Calculated properties

Cu4As6N12O (I-43m, cubic), at 9 gigapascals
functional: r²SCAN
mean atomic volume: 12.1 Å^3/atom

Mg2Zn3Te2O3 (P1, triclinic)
functional: r²SCAN
mean atomic volume: 17.4 Å^3/atom

BaCaIr2O8 (C2, monoclinic)
functional: r²SCAN
mean atomic volume: 15.5 Å^3/atom

Cs4RbAgO2Se (P4/mmm, tetragonal)
functional: SOGGA11
mean atomic volume: 46.1 Å^3/atom

HfZr6In (Cmmm, orthorhombic), P4/mmm site ordering
functional: PET-OMat-S (machine-learned potential)
mean atomic volume: 22.9 Å^3/atom

ThCuPO (P4/nmm, tetragonal), -1% (110) biaxial strain
functional: r²SCAN
mean atomic volume: 15.5 Å^3/atom

Au3Cd (I4/mmm, tetragonal), uniaxially strained by +1% along [110]
functional: BEEF-vdW
mean atomic volume: 19.3 Å^3/atom
experiment: unstrained Au3Cd (P4/mmm): volume 17.46 Å³/atom (diffraction)

Ge7Si (P-4m2, tetragonal)
functional: GGA-PBEsol
mean atomic volume: 22.4 Å^3/atom

RuPt4NiSi4 (Amm2), +1% uniaxial strain along [100]
functional: r2SCAN+SOC
mean atomic volume: 14.3 Å^3/atom

Mn16SnGe (C2/m, monoclinic)
functional: HSEsol
mean atomic volume: 10.7 Å^3/atom

Sc6AlGaO (P4/nmm, tetragonal)
functional: SevenNet-0 (machine-learned potential)
mean atomic volume: 18.5 Å^3/atom

Pb5MgSe3S3 (P4/mmm, tetragonal)
functional: PET-MAD-S 1.6 (machine-learned potential)
mean atomic volume: 27.0 Å^3/atom